Calculated properties

| Formula | Space group | System | Theory | Average volume per atom [Å3/atom] | observed |
|---|---|---|---|---|---|
| Ba2 O6 Pb1 Zr1 | Fm-3m | uniaxial strain ε = -0.5% along [111] | r²SCAN | 15 | - |
| Cl1 H1 N2 Sr4 | R-3m | - | PBE0 | 21 | - |
| AgCd2AlTe4 | I-42m | at 1.5 GPa | GGA-PBEsol | 31 | - |
| indium metal (In) | Cmcm | - | r²SCAN | 27 | In (I4/mmm): volume 26.02 Å³/atom (diffraction) |
| Ga1 N1 Sc3 | Pm-3m | - | MS0 | 17 | - |
| Ag2 B1 | P6<sub>3</sub>/mmc | - | r²SCAN | 14 | - |
| Cd2 Cu1 Ga1 Te4 | I-42m | - | HSE | 31 | - |
| Ga1 Li2 Mg2 O6 Tl1 | C2 | +0.75% biaxial strain parallel to (001) | r²SCAN | 10 | - |